Measurements on Se (P21/c) find a volume of 30.28 Å³/atom (diffraction). We ran GGA-PBEsol on Se (space group Pm-3m, #221) and found that its volume is 22 Å³ per atom.